DFT results

compound  symmetry  case  observed  functional  remark  result
CdSiP2  I-42d  on the r2SCAN structure  smallest direct gap = 2.65 eV (298 K)  G₀W₀@r2SCAN  -  theoretical smallest direct band-gap energy Eg,dir 2.17 eV
Ag₂WO₄  Pnn2, orthorhombic  -  optical gap = 3.22 eV (at an unstated temperature, on a commercial sample)  SCAN  -  theoretical VBM–CBM gap 1.9 eV
LiEuPSe₄  Ama2, orthorhombic  -  -  HSE  -  average volume per atom 27 Å^3/atom
SrMg₃SiN₄  I4₁/a, tetragonal  -  -  r2SCANh  -  formation energy per atom -1.2 eV/atom
Hf3Si2  P4/mbm  on the r2SCAN structure  -  RPA  -  energy of cohesion 6.33 eV/atom
cubic LaH₂  -  -  formation enthalpy = -208 kJ/mol (298 K)  r2SCAN+D3  -  formation energy per atom -0.8 eV/atom
FeV₂O₄  Fd3̄m, cubic  -  -  rev-vdW-DF2  -  incompressibility 189 GPa
C15 ZrZn₂  -  -  a = 7.394 Å (MgCu2 type (C15))  RPBE  -  a 7.474 angstrom
GdCd₄O(BO₃)₃  Cm, monoclinic  -  -  revPBE+D3  in its own antiferromagnetic order  net spin moment 0.0 μB per atom
L12 Zr₃Al  -  -  volume = 21.18 Å³/atom (diffraction)  r2SCAN+D4  -  average volume per atom 21 Å^3/atom
TlBiTe₂  R3̄m, rhombohedral  -  a = 4.526, c = 23.12 Å (X-ray diffraction)  r²SCAN  -  a 4.554 angstrom; c lattice constant 23.840 angstrom
2H-SnS₂  -  -  formation enthalpy = -167 kJ/mol, or -0.577 eV/atom (298 K)  r²SCAN  -  formation energy per atom -0.5 eV/atom